DFT results

Crystal & Symmetry & Method & Result & measured \\
\hline
NaFeF$_3$ (sodium iron fluoride) & Pnma, no. 62 & r2SCAN+U & calculated least direct gap 3.02 eV & - \\
Hg3ZrSe2Br6 & P21/c & HSE & calculated least direct gap 3.24 eV; calculated band gap with spin-orbit coupling 3.00 eV; calculated least direct gap with spin-orbit coupling 3.21 eV & - \\
BaCuScS$_3$ (barium copper scandium sulfide) & Cmcm, no. 63 & HSE & calculated least direct gap 2.00 eV; calculated band gap with spin-orbit coupling 1.77 eV & optical gap 2.06 eV (at an unstated temperature, by diffuse reflectance, on a powder) \\
AgPF$_6$ & Fm$\bar{3}$m, no. 225 & HSE & calculated least direct gap 5.47 eV; calculated band gap with spin-orbit coupling 5.36 eV; calculated least direct gap with spin-orbit coupling 5.36 eV & - \\
Ca3NpPu2N6 & C2/m & HSE & calculated least direct gap 0.97 eV & - \\
C$_{10}$H$_5$IO$_3$ & P$\bar{1}$, no. 2 & HSE & calculated least direct gap 3.14 eV; calculated band gap with spin-orbit coupling 3.05 eV; calculated least direct gap with spin-orbit coupling 3.09 eV & - \\
C$_{37}$H$_{28}$O$_4$ & I$\bar{4}$, no. 82 & HSE & calculated least direct gap 4.32 eV; calculated band gap with spin-orbit coupling 4.29 eV & - \\
Rb$_2$MnGeBr$_6$ & Fm$\bar{3}$m, no. 225 & HSE & calculated least direct gap 2.84 eV & - \\
Cs$_2$PbS$_2$ (cesium lead sulfide) & P2$_1$/c, no. 14 & HSE & calculated least direct gap 2.43 eV; calculated band gap with spin-orbit coupling 2.24 eV; calculated least direct gap with spin-orbit coupling 2.24 eV & - \\
AgCd$_2$AlS$_4$ (silver cadmium aluminum sulfide) & I$\bar{4}$2m, no. 121 & r²SCAN & calculated least direct gap 1.86 eV & - \\
Li$_2$(OH)Cl & Pnma, no. 62 & r²SCAN & calculated least direct gap 5.87 eV & - \\
NpSnCl6 & R-3 & HSE & calculated least direct gap 2.54 eV & - \\